Computed values

crystal  space group  system  functional  remark  result  experimental value
AlVC2  P63mc  -  PET-OMat-S (machine-learned potential)  -  average volume per atom 11.8 Å³ per atom  -
CaSb2O6  P-31m  at the lattice parameters of PbSb2O6  HSE06@PBE  -  calculated lowest direct band-gap energy E_dir 4.397 eV  -
SnPbZr2O6  Pmm2  +1.5% uniaxial deformation along [010], cell otherwise fixed  HSE06@PBE  -  calculated band gap 2.48 eV  -
AlB3N4  C2/m  biaxial ε∥ = +0.5%, (001) plane  rVV10  -  maximum first-shell N–neighbour separation r_max 1.570 Å; lattice strain perpendicular to the (001) planes 0.066 %  -
Ga3InAs3Sb  Cm  -  GFN1-xTB (tight binding)  -  lowest optical-branch frequency at the BZ center (negative for an imaginary mode) 22.31 cm^-1  -
Ag3Cu3Al2  R-3m  biaxial ε∥ = -2.4%, (0001) plane  PBEsol  -  lattice strain perpendicular to the (0001) planes 2.005 %  -
AlBP2  P-6m2  -  PBE+rVV10L  -  average volume per atom 21.0 Å³ per atom  -
wurtzite HgSe  P63mc  -  WC  -  average volume per atom 29.4 Å³ per atom  HgSe (F-43m): volume 27.98 Å³/atom (diffraction)
MgZnSn2O6  R3  biaxial ε∥ = -1.5%, (0001) plane  PBE  -  calculated lowest direct band-gap energy E_dir 2.282 eV  -
MgZnSi2N4  Pc  -  TPSS  -  me* 0.33 mₑ  -
MgCdZn2Se4  Cm  -  MACE-MPA-0 (machine-learned potential)  -  Voigt–Reuss–Hill shear modulus 18.91 GPa; VRH-averaged elastic modulus E 50.12 GPa  -
InLiO  C2/m  -  PBEsol  -  density of states within about 0.4 eV of the Fermi energy 0.173 states/eV per atom  -
HfSi4C5  R3m  -  GFN1-xTB (tight binding)  doubtful  me* 6.75 mₑ  -
HgMnS2  Cm  biaxial ε∥ = -0.8%, (001) plane  PBE  -  maximum first-shell S–neighbour separation r_max 2.574 Å; lattice strain perpendicular to the (001) planes 0.666 %  -
IrNiGeSi  P21/m  -  PET-OMat-S (machine-learned potential)  without LO-TO splitting  ω_max(Γ) 402 cm^-1  -
BiSbSe3  Cm  -  PBE+D3  -  average volume per atom 28.4 Å³ per atom  -